DFT results

As measured, CdO (rocksalt, Fm-3m) has a highest zone-centre phonon of 262 cm⁻¹ (infrared measurements). We ran DFT-PBEsol on wurtzite CdO (P63mc) (remark: without LO-TO splitting) and found that its highest Γ-point phonon frequency is 436 1/cm.

We ran DFT-r2SCAN on Rb₂LiIrBr₆ (P-3m1) and found that its computed band-gap energy is 2.0 eV.

When HgZnS2 (Pna21) is calculated with r2SCAN+rVV10, the mean atomic volume is 22 Å³ per atom.

When Sn₂GeSi (C2) is calculated with DFT-HSE06 (remark: without LO-TO splitting), the highest Γ-point phonon frequency is 441 1/cm.

As measured, unstrained SiS2 (I-42d) has a volume of 21.34 Å³/atom (diffraction). When tetragonal SiS2 (I-42d) (-1.6% biaxial strain in the (110) plane) is calculated with DFT (LDA), the mean atomic volume is 20 Å³ per atom.

When Ruddlesden-Popper Sr₂TiO₄ (I4/mmm) (+0.75% shear deformation between [001] and [110]) is calculated with rigid-ion Morse (force field), the elastic strain energy is 0.119 meV per atom and the shearing stress is 0.384 GPa.

We ran M08-HX on full-Heusler Ba₂AuSb and found that its computed min. direct gap is 3.211 eV.

When MgHgZn2Se4 (I-42m) is calculated with SevenNet-0 (machine-learned potential), the Hill shear modulus is 16.87 GPa, the VRH Young's modulus is 45.46 GPa, the elastic constant C11 is 60.79 GPa, the elastic constant C12 is 42.63 GPa, the elastic constant C13 is 43.46 GPa and the elastic constant C33 is 66.75 GPa.

We ran PET-OMat-S (machine-learned potential) on AlInGa₂N₂As₂ (Pm) and found that its min. optical phonon freq. at Γ (imag. as negative) is 76.68 1/cm.

We ran PET-OMAD-S (machine-learned potential) on Os₄Si₃Ge (R3) and found that its elastic constant C44 is 55.92 GPa, its Hill-averaged Poisson ratio is 0.358, its polycrystalline longitudinal sound velocity is 4.401 km/s, its polycrystalline shear wave velocity is 2.070 km/s and its Debye temperature (elastic) is 290.2 K.

When C16 NiZr2 (I4/mcm) is calculated with DFT-r2SCAN, the density of states within about 0.4 eV of the Fermi energy is 1.064 states/eV per atom and the maximum zone-centre vibrational frequency of the computational cell is 207.8 1/cm.

We ran DFT-PBEsol on L12 Ni₃Al (+2.4% (110) biaxial strain) and found that its mean atomic volume is 11 Å³ per atom.

When HfCu₄ZnAl₂ (P4/mmm) is calculated with DFT-HSE06, the computed band-gap energy is 0.0 eV.

When MgCd₂WO₆ (R3) (under an applied pressure of 7.5 GPa) is calculated with DFT-r2SCAN (remark: without LO-TO splitting), the highest Γ-point phonon frequency is 857 1/cm.

We ran rVV10 on InGa₂AlP₄ (Pmm2) (remark: doubtful: it includes the strain energy of another functional's geometry) and found that its ΔHf is -0.4 eV atom⁻¹.

When HfZr₂S₆ (C2/m) is calculated with PET-OMat-S+D3(BJ) (machine-learned potential), the mean atomic volume is 22 Å³ per atom.

Experimentally, In0.5Ga0.5N (alloy, wurtzite, P63mc) has a band gap of 1.75 eV (film, 295 K, optical absorption). We ran MGGAC on InGaN₂ (P-4m2) (under an applied pressure of 20 GPa) and found that its computed band-gap energy is 1.2 eV.

When TiNi₂As₂ (P-3m1) is calculated with DFT-PBEsol (remark: without LO-TO splitting), the highest Γ-point phonon frequency is 293 1/cm.

We ran DFT-HSE06 on HfZr₂Ti₃Nb₃Pd₃ (Cmm2) and found that its mean atomic volume is 18 Å³ per atom.

When Rh₃Cu₆InSn₂ (C2/m) is calculated with optPBE-vdW, the density of states within about 0.4 eV of the Fermi energy is 0.406 states/eV per atom and the mixing enthalpy with respect to P4/mmm RhCu₂In and P4/mmm RhCu₂Sn is -6.233 meV per atom.

We ran DFT-PBEsol on Mg3ZnTe4 (Cm) and found that its mean atomic volume is 32 Å³ per atom.

When RuCuGa2 (P4/mmm) is calculated with DFT-r2SCAN, the (ρλ)_c is 12.00 10⁻¹⁶ Ω m².

When TaMoRhPt (Pmmm) is calculated with DFT-PBEsol (remark: without LO-TO splitting), the highest Γ-point phonon frequency is 220 1/cm.

We ran DFT-r2SCAN on Be₂Sn₂P₃As (C2) (-2.4% (001) biaxial strain) (remark: without LO-TO splitting) and found that its highest Γ-point phonon frequency is 608 1/cm.

We ran BLYP on TaRhNi₄ (F-43m) (under biaxial strain of +1.5% in the (001) plane, other dimensions fixed) and found that its computed band-gap energy is 0.0 eV.

We ran DFT (LDA) on La₂RuAlO₆ (R-3) and found that its net magnetic moment μ is 0.1 μB per atom.

We ran DFT-PBEsol on CsCaH2F (P4/mmm) and found that its bulk elastic modulus is 32 GPa.

We ran DFT-r2SCAN on MgSc₃Pd₂ (P4/mmm) and found that its mean atomic volume is 20 Å³ per atom.

We ran PET-OMAD-S (machine-learned potential) on Sn₃As₂SeS₅ (P1) (+0.5% (010) biaxial strain) and found that its mean atomic volume is 25 Å³ per atom.

We ran BEEF-vdW on HfZr₃Cl₈ (R3m) and found that its hole conductivity effective mass (directional harmonic mean) is 0.679 m₀, its Hill shear modulus is 18.66 GPa, its VRH Young's modulus is 47.00 GPa, its elastic constant C11 is 125.6 GPa, its elastic constant C12 is 21.94 GPa and its elastic constant C13 is 8.82 GPa.

When SrAgBi (I4₁md) is calculated with DFT-HSE06, the density of states within about 0.2 eV of the Fermi energy is 0.093 states/eV per atom.

We ran MS0 on NaGeO₆I (P312) and found that its computed band-gap energy is 3.1 eV.